First-principles data

G0W0 with spin-orbit coupling run on LiMg₂InTe₄ (I4̄2m, no. 121) finished: calculated VBM–CBM gap = 3.0 eV
HSE run on BaBi2Nb2O9 (I4/mmm) finished: calculated VBM–CBM gap = 2.9 eV; vs experimental value: band gap 3.2 eV (powder, UV-visible absorption)
r2SCAN+rVV10 run on AuTe₂I (Pmma, no. 51) finished: calculated VBM–CBM gap = 0.0 eV
GW (G0W0 from r2SCAN) run on S (R-3) finished: calculated VBM–CBM gap = 3.5 eV; vs experimental value: S (Fddd): band gap 2.65 eV (direct)
HSE run on CaMnSe₂ (P4̄m2, no. 115) finished: calculated VBM–CBM gap = 3.2 eV
G0W0 with spin-orbit coupling run on Rb₂KAlF₆ (Fm3̄m, no. 225) finished: calculated VBM–CBM gap = 11.5 eV
r²SCAN run on Li₂ThCl₆ (P3̄1m, no. 162) finished: calculated VBM–CBM gap = 4.9 eV
r²SCAN run on PrNdSb (I4/mmm, no. 139) (remark: 4f levels left out) finished: calculated VBM–CBM gap = 0.0 eV
HSE run on SrGd₂Se₄ (I4̄2d, no. 122) finished: calculated VBM–CBM gap = 2.6 eV
HSE run on Tb₅Ru₂Te₂ (Cmcm, no. 63) (remark: 4f levels left out) finished: calculated VBM–CBM gap = 0.0 eV
HSE run on glaserite-type Tl2MoO4 (P-3m1) finished: calculated VBM–CBM gap = 4.1 eV
HSE run on YBi₃S₆ (P2₁/m, no. 11) finished: calculated VBM–CBM gap = 1.8 eV
HSE run on vanadium dioxide(M1) finished: calculated VBM–CBM gap = 1.2 eV; vs experimental value: band gap 0.7 eV (monoclinic, low-temperature semiconducting phase)
HSE run on Ca₆Al₂O (C2/m, no. 12) finished: calculated VBM–CBM gap = 0.0 eV
DD-RSH-CAM with spin-orbit coupling run on BaYCuTe3 (Cmcm) finished: calculated VBM–CBM gap = 1.2 eV
HSE run on Li2C2 (Immm) finished: calculated VBM–CBM gap = 4.8 eV
HSE06+D3 run on (CS₂)(S₁₂) (R3̄m, no. 166) finished: calculated VBM–CBM gap = 3.4 eV
DD-RSH-CAM with spin-orbit coupling run on barium indium niobate (Fm3̄m, no. 225) finished: calculated VBM–CBM gap = 6.3 eV
r2SCANh run on thortveitite-type In2Ge2O7 (C2/m) finished: calculated VBM–CBM gap = 3.7 eV; vs experimental value: band gap 4.43 eV
HSE run on Ag2HgSiSeS3 (Cm) finished: calculated VBM–CBM gap = 1.4 eV
DD-r2SCANH with spin-orbit coupling run on GaAl₂Te₃ (C2/m, no. 12) finished: calculated VBM–CBM gap = 2.4 eV
HSE run on zinc blende beryllium telluride finished: calculated VBM–CBM gap = 2.7 eV; vs experimental value: band gap 2.7 eV (zincblende)
HSE run on CsSmCdS3 (Cmcm) (remark: 4f levels left out) finished: calculated VBM–CBM gap = 3.7 eV
HSE run on Hf₁₅SiO₃₂ (P1, no. 1) finished: calculated VBM–CBM gap = 5.8 eV